Q: What does HSE06+D3(BJ) give for α-Bi2SeO5 [#39]?
A: The cell volume per atom is 15.5 Å³ per atom.
In the lab, it shows a volume of 15.91 Å³/atom (293 K, diffraction).